Within r²SCAN, a (110) slab of chalcopyrite BeSiAs2 (t_film = 11.3 Å) is found to have a theoretical electronic band gap of 0.69 eV.
A (001)-cut slab of Ca1 O1 (about 14 Å thick, with magnesium in place of the outermost calcium) was studied in GGA-PBEsol, where its theoretical electronic band gap equals 2.90 eV.
Within HSE, a (001) slab of cubic SrSi2 (t_film = 6.5 Å) is found to have a theoretical electronic band gap of 0.00 eV. Experiment gives bulk SrSi2 (P4132) a band gap of 0.04 eV (infrared optical conductivity).
Within revTPSS, Al2AsPO8 (I-4) is found to have a theoretical electronic band gap of 5.00 eV.